First-principles data

Measurements on unstrained ZnV2O6 (C2/m) find a smallest direct gap of 2.6 eV (powder, diffuse reflectance). When brannerite-type ZnV₂O₆ (+3% biaxial strain in the (010) plane, other dimensions held) is calculated with r²SCAN0, the computed lowest direct band-gap energy E_dir is 4.785 eV.

We ran r2SCAN on KSc₂NbO₆ [C2/m] and found that its mean distance between the Sc site and its first-shell neighbors is 2.273 angstrom.

When SnPtS₃Te [P3m1] (+1.6% uniaxial strain along [11-20]) is calculated with HSE06, the computed electronic band gap is 0.00 eV.

We ran AM05 on CeLi₂In [Fm3̄m] and found that its net spin moment is 0.23 μB/atom.

In the lab, unstrained TiO2 (brookite, Pbca) shows a band gap of 3.0 eV. We ran GFN1-xTB (tight binding) on brookite TiO₂ (+0.75% uniaxial strain along [100]) and found that its computed lowest direct band-gap energy E_dir is 2.124 eV.

When weberite-type La₃NbO₇ [Pnma] is calculated with PBEsol, the low-frequency dielectric constant is 31.9.

When Cr₃Fe₂Co₂ [Cm] is calculated with PET-OMat-S (machine-learned potential), the compression modulus is 170 GPa.

We ran HSE06+D3(BJ) on C₂Sb₂O₆S₂ [C2/c] (at 6 GPa) (remark: without LO-TO splitting) and found that its highest Γ-point phonon frequency is 1675 cm^-1.

We ran SevenNet-0+D3(BJ) (machine-learned potential) on Sr2SI2 [R-3m] (remark: without LO-TO splitting) and found that its highest Γ-point phonon frequency is 204 cm^-1.

We ran rSCAN on Sc₂VAsO₈ [Amm2] (+2.25% biaxial strain in the (001) plane) and found that its computed lowest direct band-gap energy E_dir is 3.632 eV.

We ran rev-vdW-DF2 on TlH₂N [P2₁/m] (+1.5% biaxial strain in the (001) plane) (remark: doubtful: a label or description may not fit the structure that was computed) and found that its computed electronic band gap is 0.76 eV.

We ran LAK on Ir₃Al [I4/mcm] (at 10 GPa) and found that its electronic density of states near the Fermi level (within about 0.2 eV) is 0.625 states/eV per atom.

We ran LDA on MgHf₃C [Pm3̄m] (remark: doubtful: it includes the strain energy of another functional's geometry) and found that its E_f is -0.33 eV per atom.

We ran HSE12s on W₃Ta₂NbAl₂ [Pm] and found that its electronic density of states near the Fermi level (within about 0.2 eV) is 0.717 states/eV per atom.

We ran HSE06 on Pt2PdFe3 [P3m1] and found that its electronic density of states near the Fermi level (within about 0.2 eV) is 0.469 states/eV per atom, its spin polarisation of the electronic states near the Fermi level is -43.97 % and its largest local spin magnetic moment μ_spin is 3.500 μ_B.

When ordered Ba₀.₅Sr₀.₅TiO₃ [P4mm] (+0.8% biaxial strain in the (001) plane) is calculated with PBEsol, the relative change in the (001) interplanar spacing is -0.793 %.

When AgAu₄SbSn₂ [Pmm2] is calculated with PET-MAD-S 1.6 (machine-learned potential) (remark: doubtful: it relaxed to a cell whose proportions differ from the given one's by over 8%; without LO-TO splitting), the highest Γ-point phonon frequency is 145 cm^-1.

When AuSbO₂ [R3̄m] (on the lattice of InSbO2) is calculated with r²SCAN+D3(BJ), the electronic density of states near the Fermi level (within about 0.2 eV) is 1.222 states/eV per atom and the avg. Fermi velocity v_F is 2.746 10⁵ m/s.

When Cu₂CdSnSeTe₃ [Cm] is calculated with MACE-MPA-0 (machine-learned potential), the minimum optical phonon frequency ω_min at the Γ point (imaginary modes negative) is 44.16 cm^-1.

As measured, BNH2 (P43212) at ambient pressure has a volume of 10.14 Å³/atom (diffraction). When BNH2 [P43212] (at 1 GPa) is calculated with r²SCAN+D4, the average volume per atom is 8.5 Å³ per atom.

We ran r²SCAN+rVV10 on C₂H₆Hg [P2₁/c] (at 0.5 GPa) (remark: doubtful) and found that its hole eff. mass (directional harmonic avg.) is 1.796 m_e.

We ran r2SCAN on GeO₂ [P2₁/c] (remark: doubtful) and found that its hole eff. mass (directional harmonic avg.) is 6.942 m_e.

When Rb2NaNbO4 [I-42m] is calculated with r2SCAN, the computed lowest direct band-gap energy E_dir is 3.966 eV.

We ran r2SCAN on kesterite Ag₂ZnSiS₄ and found that its Voigt–Reuss–Hill shear modulus is 20.35 GPa, its Young's modulus (Voigt–Reuss–Hill average) is 55.56 GPa, its c11 is 91.51 GPa, its c12 is 60.57 GPa and its c13 is 59.36 GPa.

We ran PBEsol on RbFeCl3 [Pm-3m] (-1.5% uniaxial strain along [001]) (remark: doubtful: the average over energy may be far from the value at the Fermi level itself, and can even change the other way) and found that its electronic density of states near the Fermi level (within about 0.4 eV) is 0.831 states/eV per atom.

When V₄CrMn [P4/mmm] (-1.2% biaxial strain in the (100) plane) is calculated with PBEsol, the average volume per atom is 12.0 Å³ per atom.

When C₆H₂₈N₆S₆Pb₂ [P1̄] is calculated with LDA, the CBM effective mass is 2.63 m_e.

When Sr₂CoWO₆ [Fm3̄m] (+0.8% biaxial strain in the (001) plane) is calculated with PET-OMat-S (machine-learned potential), the E_strained − E_unstrained is 0.947 meV per atom and the mean in-plane normal stress in the tension-positive convention is 1.525 GPa.

We ran r2SCAN on CdPbHg₄Zn₂Te₈ [Cm] and found that its E_f is -0.31 eV per atom.

We ran LDA (VWN) on PtNi5 [P-62m] and found that its electronic density of states near the Fermi level (within about 0.2 eV) is 1.854 states/eV per atom, its spin polarisation of the electronic states near the Fermi level is -78.31 % and its largest local spin magnetic moment μ_spin is 0.688 μ_B.

When ordered Hf₀.₅Ti₀.₅ZrO [Cm] is calculated with PBEsol+DMFT, the largest paramagnetic-state d-shell local moment at long times is 0.073 μ_B, the maximum equal-time d-shell moment is 1.499 μ_B and the ratio of the quasiparticle effective mass to the band mass is 1.075.

When Ba₄CuAgAu₂O₈ [I4/mmm] (at 2.5 GPa) is calculated with r2SCAN, the length of lattice vector a is 5.498 angstrom, the unit cell dimension c is 18.00 angstrom, the theoretical density is 7.585 g/cm3, the mean nearest-neighbor separation is 2.145 angstrom, the shortest center-to-vertex distance in the Au coordination polyhedron is 1.972 angstrom and the first-shell Au bond distance (max.) is 1.973 angstrom.